Simulation summary

When hexagonal LiO (P-6m2) is calculated with GGA-PBEsol (remark: without LO-TO splitting), the maximum zone-center phonon frequency (no LO-TO splitting) is 836 cm-1. Measurements on LiO (P63/mmc) find a highest zone-centre phonon of 790 cm⁻¹ (powder, Raman). We ran GGA-PBEsol on cubic MgTiIrZn (F-43m) (remark: without LO-TO splitting) and found that its maximum zone-center phonon frequency (no LO-TO splitting) is 316 cm-1. When monoclinic Cd3Sn3Se2Te4 (C2/m) is calculated with r2SCAN meta-GGA (remark: without LO-TO splitting), the maximum zone-center phonon frequency (no LO-TO splitting) is 132 cm-1. We ran SevenNet-l3i5 (machine-learned potential) on tetragonal PtB (I4/mmm) (remark: without LO-TO splitting) and found that its maximum zone-center phonon frequency (no LO-TO splitting) is 956 cm-1.